1. UPt2P2 [P4/nmm]: DFT-HSE06 net magnetic moment μ 0.47 Bohr magnetons per atom
2. Ca3Al2S5Se [R3]: DFT-HSE06 calculated minimum direct band gap 3.053 eV
3. Zr2WSi2 [P4/mbm], +2.4% biaxial strain in the (001) plane, other dimensions held: DFT-PBEsol calculated bandgap 0.00 eV
4. Pb4SnS3Se2 [I4/mmm], +2% uniaxial strain along [110]: DFT-PBEsol E_strained − E_unstrained 4.214 meV/atom, uniaxial stress (+ tensile, − compressive) 2.491 GPa
5. Cd2SeTe [P3m1]: DFT-HSE06 V/N 32.1 Å³ per atom
6. YCrNi4 [F-43m]: PET-OMat-S (machine-learned potential) V/N 13.8 Å³ per atom
7. Mg2ZrGeO6 [R3]: rigid-ion Morse (force field) stiffness matrix element C44 113.5 GPa, Poisson's ratio (Hill) 0.284, polycrystalline P-wave velocity 8.530 km/s, S-wave velocity of the polycrystalline material 4.683 km/s, θD^el 706.6 K
8. Ba2Sr4N3H3 [C2/m], +0.5% biaxial strain in the (010) plane: DFT-HSE06 (remark: doubtful) hole effective mass (harmonic mean over directions) 1.712 m_0
9. HfTi2Te6 [P-31m], P-31m order with 67% unlike pairs: HSE06+D3(BJ) calculated bandgap 0.00 eV
10. RbHg2ScTe4 [I222], +2.25% shear strain between [010] and [100]: DFT-HSE06 electron band mass 0.52 m_0
11. HfSc2Pt2Ag3 [Amm2]: DFT-r2SCAN d_max from Hf to its first coordination shell 2.716 Å
12. Cs2TlRhCl6 [Fm-3m]: vdW-DF2 ΔHf -1.81 eV per atom
13. LuScSi [I4/mmm], -1% biaxial strain in the (001) plane: rMS-RPBEl DOS within ~0.2 eV of EF 1.075 states/eV per atom, E_strained − E_unstrained 3.242 meV/atom, avg. in-plane stress (+ = tension) -1.847 GPa
14. Ga2Ge3S3Te3 [R3m]: HSE12s calculated bandgap 0.00 eV
15. Y2NiPdAs2 [Pmc2_1], +1.6% uniaxial strain along [010], other dimensions held: DFT-HSE06 DOS within ~0.4 eV of EF 0.245 states/eV per atom
16. W2MoCo3 [Pmm2], +2.4% biaxial strain in the (010) plane: DFT-HSE06 calculated bandgap 0.00 eV
17. fcc Ar [Fm-3m], at 8 GPa: rVV10 (remark: doubtful) hole effective mass (harmonic mean over directions) 1.284 m_0
18. Be2HgZnSeTe3 [Pmm2]: DFT (LDA) V/N 24.1 Å³ per atom
19. cubic perovskite lead metastannate: r²SCAN+rVV10 calculated minimum direct band gap 3.218 eV; vs measured: PbSnO3 (Fd-3m): band gap 2.8 eV (powder, UV-vis diffuse reflectance)
20. FeMg6Ge2 [P-62m], -4.5% biaxial strain in the (11-20) plane, other dimensions held: DFT-HSE06 net magnetic moment μ 0.29 Bohr magnetons per atom
21. AgAu3Hg4S4 [P-1]: DFT-HSE06 calculated minimum direct band gap 1.981 eV
22. monoclinic arsenic telluride: HSEsol calculated minimum direct band gap 0.831 eV; vs measured: band gap 1.0 eV (monoclinic, 0 K)
23. Rb2PtC6N6 [P-31m]: DFT-r2SCAN stiffness matrix element C13 13.69 GPa, stiffness matrix element C33 15.69 GPa, stiffness matrix element C44 8.75 GPa, Poisson's ratio (Hill) 0.379, polycrystalline P-wave velocity 2.867 km/s, S-wave velocity of the polycrystalline material 1.268 km/s
24. MnCo3Al2 [P-3m1], -1.5% uniaxial strain along [0001]: DFT-PBEsol net magnetic moment μ 0.68 Bohr magnetons per atom
25. SrMgPt2Si2 [P-3m1]: HSE12 DOS within ~0.2 eV of EF 0.255 states/eV per atom
26. KAlSiO4 [I-4], -0.5% biaxial strain in the (001) plane: optB88-vdW hole effective mass (harmonic mean over directions) 2.318 m_0
27. Ni2CoCuSn4 [P-3m1]: SevenNet-l3i5 (machine-learned potential) ΔHf -0.13 eV per atom
28. Pb3Te2Br2 [C2/m], +1.5% biaxial strain in the (001) plane: DFT-r2SCAN (remark: doubtful: two programs disagree under PBEsol) c-axis length 7.935 Å, ε⊥ (normal to the (001) plane) -0.466 %
29. hexagonal-diamond germanium: GFN1-xTB (tight binding) bulk modulus B 70 GPa; vs measured: Ge (diamond, Fd-3m): bulk modulus 77.2 GPa (298 K)
30. In4AsSb3 [Pmm2]: AM05 (remark: doubtful: it includes the strain energy of another functional's geometry) energy relative to the I-42m ordering 1.693 meV/atom
31. Li4Sr4Bi3Sb [I4mm], +0.75% uniaxial strain along [100]: DFT-HSE06 calculated bandgap 1.20 eV
32. Nb2Fe3Ni [R-3m], spins 120° order: WC calculated bandgap 0.00 eV